Computed values

Formula & Symmetry & Case & Theory & Remark & Result & experiment \\
\hline
Au$_4$In$_2$Sb & R$\bar{3}$m, #166 & (11$\bar{2}$0) face, 7.2 Å film & HSE06 hybrid DFT & doubtful: it includes the strain energy of another functional's geometry & surface energy 0.48 J/m2 & - \\
Y$_2$Zn$_2$Al & - & film with its surfaces parallel to the (100) planes, about 10 Å thick (on the ordered crystal's own axes), with Gd for the outermost Y & HSE12s & - & calculated band gap 0.00 eV & - \\
Cd4HgSe5 & I-4m2 & (100) surface, 6.5 Å film & HSE06 hybrid DFT & - & calculated smallest direct gap 2.008 eV & - \\
Ag2GaAl6 & C2/m & neutral Ga-on-Al antisite (next to 4 Ag, 7 Al and 1 Ga), 27-atom cell, from the pure elements & SevenNet-0 (machine-learned potential) & - & defect formation energy 0.05 eV & - \\
CeNiB4 & I4/mmm & neutral Ce vacancy (20-fold site), 24-atom cell, from the pure elements & r2SCAN meta-GGA & - & defect formation energy 5.91 eV & - \\
LaZr$_8$ & I4/mmm, #139 & (001) face, 4.5 Å film & r²SCAN+SOC & - & work function 3.60 eV & - \\
rutile GeO$_2$ & P4$_2$/mnm, #136 & molybdenum atom occupying a germanium lattice site (MoGe), 1 in 8 & r2SCAN meta-GGA & doubtful & calculated widest gap near the Fermi level 0.720 eV & undoped GeO2 (rutile, P42/mnm): band gap 4.68 eV (10 K, optical absorption) \\
LuScMn$_4$C$_4$ & F222, #22 & - & HSE12s & - & density of states within about 0.4 eV of the Fermi level 0.199 states/eV per atom & - \\
Ti$_8$AlGa$_5$ & C2/m, #12 & - & r2SCAN meta-GGA & - & density 5.751 g/cm³; mean distance to the nearest neighbour 2.547 Å; lattice constant a 10.18 Å; lattice constant b 9.748 Å; lattice constant c 5.093 Å; β of the conventional cell 119.9 ° & - \\
Pt$_2$AuCu$_5$ & I4/mmm, #139 & neutral platinum-site vacancy (VPt), 32-atom cell & r2SCAN meta-GGA & - & mean outward shift of the defect site's first shell of neighbours -0.043 Å; largest shift of a host atom 0.105 Å & - \\
Zr$_2$AuAg & I4/mmm, #139 & (100) face, 10.6 Å film & DFT (PBEsol) & - & density of states within about 0.2 eV of the Fermi level 1.249 states/eV per atom & - \\
6R-TaS$_2$ & R3m, #160 & platinum atom occupying a tantalum lattice site (PtTa) (site 1 of 2), 1 in 8 & mBEEF & - & density of states within about 0.4 eV of the Fermi level 0.517 states/eV per atom & - \\
In$_5$AlAs$_6$ & Pm, #6 & tin atom occupying an indium lattice site (SnIn) (site 5 of 5), 1 in 10 & PET-MAD-S 1.6 (machine-learned potential) & - & substitution energy 0.56 eV & - \\
PbCl2-type CaF$_2$ & - & neutral interstitial nitrogen ($\mathrm{N_{i}}$), 48-atom cell & r2SCAN meta-GGA & - & calculated widest gap near the Fermi level 3.252 eV; calculated gap between filled and empty levels 1.633 eV & undoped CaF2 (Fm-3m): band gap 12.6 eV \\
HfZr$_4$Zn$_5$ & P4/mmm, #123 & (110) face, 9.3 Å film & HISS & - & calculated band gap 0.00 eV & - \\
HfFeGe & I4/mmm, #139 & (001) face, 19.7 Å film & r2SCAN meta-GGA & - & density of states within about 0.2 eV of the Fermi level 0.554 states/eV per atom; spin polarisation near the Fermi level -23.35 %; largest spin moment on one atom 2.730 μB & - \\